Computed values

compound  space group  system  method  remark  magnetic moment per atom [μB per atom]  measured
NiFeSe2  P-4m2  -  rev-vdW-DF2  not the ground state  0.36  -
Re3Co3Pt2  P-6m2  strained +0.75% in shear between [11-20] and [0001]  PBEsol  -  0.32  -
MnCoNi2  Pmmm  uniaxial strain ε = -2% along [100]  PBEsol  -  0.00  -
VSnSe4  P-3m1  spins ferromagnetic  PBE+D3(BJ)  -  0.18  -
Sr3CrAlO6  R-3c  -  r2SCAN  -  0.00  -
Co3SiO5  Pmn21  -  r2SCAN  -  0.00  -
NiFe  Pm-3m  -  PBE  -  1.76  NiFe (alloy, Fm-3m): saturation moment per atom = 1.64 μB (magnetic induction)
CrTiCN  Pmmm  biaxially strained by -1.2% in the (001) plane  PBE  -  0.00  -
VTaO4  I-4m2  spins alternating (001) planes  r2SCAN  -  0.00  -
MnFePtNi  Pmmm  -  rSCAN  -  2.02  -
Mn3Al  I4/mmm  biaxially strained by -2% in the (001) plane  r2SCAN  -  0.50  -
Cs2K4Mn2O7  Pc  -  r2SCAN  -  0.00  -